First-principles data

| formula | symmetry | system | functional | remark | result | measured |
|---|---|---|---|---|---|---|
| CuCrS2 | R3m | - | GGA-PBE | - | largest atomic spin magnetic moment 2.875 μB | ordered moment 2.37 μB (for Cr, by neutron diffraction) |
| monoclinic hafnium molybdenum arsenide (HfMoAs4) | Cm, monoclinic | (010) surface, 8.4 Å slab | GGA-PBEsol | - | γ_surf 1.66 J/m2 | - |
| cubic V-Fe compound VFe | Pm-3m, cubic | (110) surface, 6.0 Å slab | GGA-PBEsol | - | average nearest-neighbor distance ⟨d_NN⟩ 2.399 Å; separation of the film's two opposite outermost atomic planes 4.128 Å; closest atom–atom distance 2.323 Å | - |
| triclinic Na3AgGe2S6 | P1, triclinic | - | r²SCAN | doubtful: the cell and its end members may not have kept one structure | mixing energy relative to Ag2GeS3 and Na2GeS3 in the Cmc21 structure 10.09 meV per atom | - |